Calculated properties

MoGa$_{6}$Al$_{7}$Sb$_{6}$As$_{7}$O [P1]
functional: HSE
theoretical band gap: 0.62 eV

GeSiS$_{3}$ [Pc]
functional: r2SCAN+rVV10
theoretical band gap: 1.88 eV

6H-Ba$_{3}$CdRu$_{2}$O$_{9}$
functional: HSE
theoretical band gap: 2.80 eV

Ba$_{23}$Sr$_{6}$CuO$_{30}$ [P1]
functional: PBE0
theoretical band gap: 3.50 eV

TaIr$_{7}$ [Fm-3m]
functional: r²SCAN
theoretical band gap: 0.00 eV

Nd$_{2}$MgNiO$_{6}$ [P2$_{1}$/c]
functional: r2SCAN+U
remark: 4f levels left out
theoretical band gap: 1.85 eV

Mg$_{15}$BeSnSi$_{15}$As$_{24}$P$_{8}$ [P1]
functional: r2SCANh
theoretical band gap: 1.97 eV

NaZr2CS2 [P-3m1]
functional: r²SCAN
theoretical band gap: 0.00 eV

TiMo3Co3NiSi4 [Pm]
functional: r²SCAN
theoretical band gap: 0.00 eV

PtIn2Te2Se2 [P3m1]
functional: HSE
theoretical band gap: 0.88 eV

Si [P2/m]
functional: HSE
theoretical band gap: 1.04 eV
lab value: Si (diamond cubic, Fd-3m): band gap = 1.1 eV

Fe$_{3}$Sn$_{2}$Ge [P6/mmm]
functional: GGA-PBEsol
theoretical band gap: 0.00 eV

ordered Hf$_{0.5}$Ti$_{0.5}$O$_{2}$ [P2$_{1}$/c]
functional: HSE
theoretical band gap: 4.56 eV
lab value: Hf0.5Ti0.5O2 (orthorhombic, Pbcn): optical gap = 3.42 eV (film, as deposited, indirect allowed transition, XPS Hf:Ti 0.48:0.52, optical absorption)

SmRhO3 [P21/m]
functional: HSE
remark: 4f levels left out
theoretical band gap: 2.56 eV

NiCu$_{2}$Sn$_{3}$ [P6$_{3}$/mcm]
functional: r²SCAN
theoretical band gap: 0.00 eV

BaLaMgAsO$_{6}$ [F-43m]
functional: HSE
theoretical band gap: 4.67 eV